Calculated properties

Compound & Symmetry & Case & Functional & Calculated band gap [eV] & measured \\
\hline
Mg$_3$V$_2$O$_8$ & Cmce & - & HSE06 & 4.96 & optical gap 3.85 eV (fundamental absorption boundary, optical absorption) \\
La2FeCrO6 & P21/c & - & r²SCAN+U & 2.01 & - \\
BiGe$_2$Te$_4$ & Cmcm & - & r²SCAN+rVV10 & 0.00 & - \\
Ba$_2$SiTe$_4$ & P2$_1$/m & - & DD-r²SCANH with spin-orbit coupling & 2.01 & - \\
Ba$_4$In$_6$O$_{13}$ & Iba2 & - & HSE06 & 1.65 & - \\
CaNb$_4$O$_{10}$ & P1 & - & HSE06 & 0.98 & - \\
BaBi$_2$O(BO$_3$)$_2$ & P6$_3$/m & - & G0W0 with spin-orbit coupling & 4.57 & - \\
Ag$_3$SbSe$_2$S$_2$ & C2 & - & HSE06 & 1.07 & - \\
CdAl4Sb4S & I-4 & - & HSE06 & 1.67 & - \\
Ag2InGaS4 & I-4 & - & HSE06+D3 & 1.93 & - \\
ScMg$_2$Sn & I4/mmm & - & r²SCAN+rVV10 & 0.00 & - \\
CaSc$_2$Te$_4$ & C2/m & - & HSE06 & 1.35 & - \\
RbAg$_3$In$_2$ & Cmcm & - & r2SCAN & 0.00 & - \\
K2Ga3 & I4/mmm & - & HSE06 & 0.72 & - \\
HfZnAl$_2$ & Cmcm & - & r2SCAN & 0.00 & - \\
CaAs2P & P-1 & - & HSE06 & 0.00 & - \\
Zr3Ni4As4 & Pm & - & r2SCAN & 0.00 & - \\
Gd$_2$MgO$_4$ & Pnma & - & r2SCAN & 3.57 & - \\
SiS$_2$ & P2$_1$/c & - & DD-r²SCANH & 4.70 & - \\
Ba$_2$InSbTe$_5$ & Pnma & - & HSE06 & 1.23 & - \\
KMn$_3$O$_6$ & C2/c & - & r²SCAN+U & 1.51 & - \\
KGa$_3$ & I$\bar{4}$m2 & - & HSE06 & 0.55 & - \\
Mg$_3$Al$_{14}$O$_{24}$ & Cm & - & HSE06 & 6.44 & - \\
Zr$_3$RhO & Pnma & ISPIN = 1 & r2SCAN & 0.00 & - \\
Sr$_3$Ga$_3$Ge$_2$TaO$_{14}$ & P321 & - & DD-RSH-CAM with spin-orbit coupling & 7.15 & - \\
Sn$_5$S$_4$Cl$_2$ & Pma2 & - & HSE06 & 1.32 & - \\
MgZn$_3$O$_4$ & P3m1 & - & HSE06 & 2.94 & MgZn3O4 (alloy, P63mc): band gap 3.83 eV (film, optical absorption) \\
Au$_2$GaAlO$_4$ & P$\bar{3}$m1 & - & HSE06 & 1.35 & - \\
AuPO$_4$ & C2/c & - & HSE06 & 3.64 & - \\
Li2BaSiS4 & I-42m & - & DD-r²SCANH with spin-orbit coupling & 4.52 & - \\
Y$_3$AlS$_6$ & Pnnm & - & HSE06 & 1.65 & - \\
Ca$_3$Ga$_2$Si$_2$ & Immm & - & r2SCAN & 0.00 & - \\